A Mo dopant on a Nb site in hexagonal ordered Ta0.8Nb0.2N (P-6m2) (1 of 4 replaced) was studied in DFT (PBEsol), where its DOS within ~0.4 eV of EF equals 0.073 states/eV per atom.

A two-dimensional structure of CdI2-type Br2Fe (2L) was studied in r2SCAN+rVV10, where its ⟨dNN⟩ equals 2.605 Å, its vertical distance between the top and bottom atoms equals 9.236 Å and its average layer spacing d_avg equals 6.255 Å.

Within revPBE+D3, a (10-10)-oriented surface of 6H-SZn (P63mc) (4.3 Å thin film) is found to have a computed band-gap energy of 0.8 eV. When bulk SZn (6H, P63mc) is measured, the band gap is 3.84 eV.

A (110)-oriented surface of double perovskite Ba2O6TaY (Fm-3m) (9.0 Å thin film) was studied in DFT (PBE), where its IP equals 5.3 eV.

Cu substituting for Ir (site 2 of 2) in VIr3 (I4/mmm) (1 in 24) was studied in r2SCAN meta-GGA, where its a-axis lattice constant equals 3.820 Å, its c-axis lattice parameter equals 7.567 Å, its average distance from the impurity site to the 12 nearest atoms equals 2.700 Å and its per-atom volume change ΔV/V0 equals -0.374 %.

Within DFT (PBEsol), a (110)-oriented surface of tetragonal FeMn (P4/mmm) (5.1 Å thin film) (remark: doubtful) is found to have a work function of 4.9 eV.

trigonal CuSSeZn (P3m1) was studied in DFT (PBEsol), where its DOS within ~0.2 eV of EF equals 0.469 states/eV per atom and its mean Fermi velocity ⟨vF⟩ equals 3.979 10⁵ m/s.

Within BLYP, L12 FeNi3 (Pm-3m) is found to have a net magnetic moment μ of 1.2 μ_B/atom. In experiments on FeNi3 (Pm-3m), the saturation moment per atom is 1.2 μB (Cu3Au type, ordered, approximate).

tetragonal O4SnZr (I41/a) was studied in rigid-ion Morse (force field), where its highest Gamma-point phonon wavenumber of the calculated cell equals 839.2 cm-1.

Within DFT (PBE), a Cl dopant on an O site (site 2 of 2) in a sheet of Br2MoO2 (25% Cl-doped) is found to have an EA of 5.6 eV.

Within DFT (PBEsol), a two-dimensional structure of S4SnV is found to have a work function of 5.9 eV.

Within r2SCAN+rVV10, a (110)-oriented surface of chalcopyrite As2MgSi (I-42d) (6.3 Å thin film) is found to have a computed lowest direct bandgap of 0.595 eV. Experimentally, bulk As2MgSi (I-42d) has a band gap of 1.83 eV.

Within DFT (PBEsol), Fe substituting for Co (site 2 of 2) in C14 TaCo2 (P63/mmc) (4.17% Fe) is found to have an a-axis lattice constant of 4.700 Å, a c-axis lattice parameter of 7.647 Å, an average distance from the impurity site to the 6 nearest atoms of 2.337 Å and a per-atom volume change ΔV/V0 of 0.115 %.

Within PET-OMat-S (machine-learned potential), trigonal Fe5Mn (P-3m1) is found to have a Voigt–Reuss–Hill shear modulus of 82.45 GPa, a Young's modulus (Voigt–Reuss–Hill average) of 208.1 GPa, an elastic stiffness c11 of 272.6 GPa, an elastic stiffness c12 of 92.19 GPa, an elastic stiffness c13 of 73.52 GPa and an elastic stiffness c33 of 288.1 GPa.

Within DFT-LDA, a C dopant on a N site in wurtzite InN (P63mc) (25% C-doped) (remark: doubtful) is found to have a net spin magnetisation per cell of 0.112 Bohr magnetons and a maximum local spin moment of 0.027 Bohr magnetons.

Within r2SCAN+rVV10, the (100) surface of PdNiSi2 (Pmn21) (10.1 Å film) is found to have a work function of 4.8 eV.

CoMnP (Pnma) was studied in DFT (PBE), where its volumetric mass density equals 7.114 g/cm³, its ⟨dNN⟩ equals 2.258 Å, its a-axis lattice constant equals 5.882 Å, its lattice parameter b equals 3.447 Å, its c-axis lattice parameter equals 6.669 Å and its avg. distance from Mn to its 15 NNs equals 2.701 Å. When it is measured, a = 5.96, b = 3.49, c = 6.717 Å (diffraction, on the paper's own axes).

MnP-type NiSi (Pnma) was studied in DFT (PBEsol), where its a-axis lattice constant equals 5.118 Å, its lattice parameter b equals 3.353 Å and its c-axis lattice parameter equals 5.508 Å. As measured, it has a = 5.15, b = 3.35, c = 5.6 Å (powder, X-ray diffraction, on the paper's own axes).

Within r2SCAN meta-GGA, a B dopant on a C site (next to 3 Si and 1 Sn) in trigonal ordered Ge0.5SiSn0.5C (P3m1) (1 of 8 replaced) is found to have a DOS within ~0.4 eV of EF of 0.072 states/eV per atom.

Within DFT (PBE), a (010)-oriented surface of orthorhombic IrO4W (Cmmm) (10.0 Å thin film) (remark: doubtful: it includes the strain energy of another functional's geometry) is found to have a surface energy γ of 0.9 J m⁻².

Within HSE06 hybrid DFT, WMo3S6Se2 (Pmm2) is found to have a computed width of the largest electronic gap close to EF of 1.432 eV and a computed energy gap between occupied and unoccupied states of 1.432 eV.

The (0001) surface of α-Ti (P63/mmc) (20.9 Å film) was studied in DFT (PBE), where its work function equals 4.4 eV. In the lab, it shows a work function of 4.45 eV ((0001) face).

Within SCAN, a two-dimensional structure of ordered GaTe0.25Se0.25S0.5 (remark: doubtful) is found to have an IP of 5.8 eV.

Within PBE0+D3(BJ)-ATM, a (11-20)-oriented surface of wurtzite GaSb (12.8 Å thin film) is found to have a computed band-gap energy of 1.8 eV. In the lab, GaSb (P63mc) shows a band gap of 0.84 eV (nanostructure, monochromated valence EELS onset).

A Sb dopant on a Ge site (3-fold site) in trigonal CGe2Si (P3m1) (1 of 18 replaced) was studied in DFT (PBEsol), where its a-axis lattice constant equals 3.573 Å, its c-axis lattice parameter equals 5.981 Å, its average distance from the impurity site to the 3 nearest atoms equals 2.452 Å and its per-atom volume change ΔV/V0 equals 2.228 %.

A (100)-oriented surface of t-HfO2 (7.1 Å thin film) was studied in DFT-LDA, where its ⟨dNN⟩ equals 1.993 Å, its film thickness measured between the outermost atomic centers equals 5.603 Å and its shortest interatomic contact equals 1.977 Å.

Within GFN1-xTB (tight binding), Si4SnGe3 (Pm-3m) is found to have a bulk modulus B0 of 109 GPa.

The neutral Hg self-interstitial in montroydite (HgO) (Pnma) (32 atoms/cell) was studied in HSE06 hybrid DFT, where its computed width of the largest electronic gap close to EF equals 1.145 eV and its computed energy gap between occupied and unoccupied states equals 1.105 eV. As measured, undoped HgO (montroydite, Pnma) has a band gap of 1.9 eV.

Within PW91, In4GaTe5 (R-3m) is found to have a bulk modulus B0 of 40 GPa.

A (001)-oriented surface of C54 Ge2Ti (Fddd) (4.4 Å thin film) was studied in DFT (PBE), where its work function equals 3.8 eV.

A neutral Te antisite on the Zn site in tetragonal ordered Zn0.4Cd0.6S0.8Te0.2 (I-4m2) (30-site supercell, all Δμ = 0 relative to the elemental phases) was studied in r2SCAN meta-GGA (remark: doubtful: it includes the strain energy of another functional's geometry), where its ΔEf equals 3.6 eV.

A (001)-oriented slab of IK (~10 Å thick, outermost K replaced by Cs) was studied in r2SCAN+D4, where its IP equals 5.0 eV.